Computed values

- ilmenite CdTiO3 in R-3, (10-11) surface, 4.3 Å film: r²SCAN E_vac − E_VBM 6.06 eV
- (11-20) AlInScN3 surface in P3m1, 9.4 Å film: revPBE E_vac − E_VBM 3.86 eV
- (001) Nb5Sb4 surface in I4/m, 7.1 Å film: GGA-PBE mean NN distance 2.772 angstrom, film thickness t from the outermost nuclear positions 5.887 angstrom, shortest interatomic distance d_min 2.750 angstrom
- B2SbAs in P-4m2: GGA-PBEsol bulk modulus B 120 GPa
- Zr2Ti2CrN5 in Immm, (010) surface, 4.4 Å film: GGA-PBEsol magnetization M 0.24 μB per atom
- cubic ZrN, neutral zirconium vacancy defect (Vac_Zr), 32-atom cell: GGA-PBE mean outward displacement of first-shell atoms from the defect site 0.066 angstrom, largest displacement of a host atom 0.066 angstrom
- ZrGe5N8 in R-3m, neutral native nitrogen interstitial (N_i), 28-atom cell, from the pure elements: LDA ΔE_f 2.17 eV
- YRu2Si2 in I4/mmm: GGA-PBEsol a-axis lattice constant 4.136 angstrom, c-axis lattice parameter 9.506 angstrom, theoretical density 7.090 g cm⁻³, mean NN distance 2.514 angstrom, shortest interatomic distance d_min 2.355 angstrom [experiment: a = 4.158, c = 9.546 Å (ThCr2Si2-type body-centered tetragonal, quoted experimental structure)]
- (11-20) SnNaS2 surface in R-3m, 7.7 Å film: GGA-PBE E_vac − E_VBM 4.87 eV
- alpha-quartz SiO2: GGA-PBEsol a-axis lattice constant 4.948 angstrom, c-axis lattice parameter 5.441 angstrom [experiment: a = 4.913, c = 5.405 Å (α-quartz)]
- Al5Ga3P8 in P3m1: PBE+D3 calculated widest DOS gap near the Fermi level E_F 1.758 eV, calculated HOMO-LUMO gap 1.758 eV
- Hg2In in I4/mmm, (100) surface, 9.2 Å film: GGA-PBEsol electronic density of states near the Fermi level (within about 0.2 eV) 0.352 states/eV per atom
- AlGa2As2Sb in Imm2, neutral gallium vacancy defect (Vac_Ga) (next to 4 As), 30-atom cell, from the pure elements: PBEsol+D3(BJ) (remark: doubtful: it includes the strain energy of another functional's geometry) ΔE_f 3.41 eV
- ullmannite-type PdSbS in P2_13: GGA-PBE electronic density of states near the Fermi level (within about 0.4 eV) 0.401 states/eV per atom
- (010) SnSiO4 surface in Cmmm, 13.0 Å film: HSE06@PBE electron affinity (EA) 5.54 eV
- (110) TiHfSi4 surface in F222, 8.5 Å film: GGA-PBEsol mean NN distance 2.535 angstrom, film thickness t from the outermost nuclear positions 7.574 angstrom, shortest interatomic distance d_min 2.472 angstrom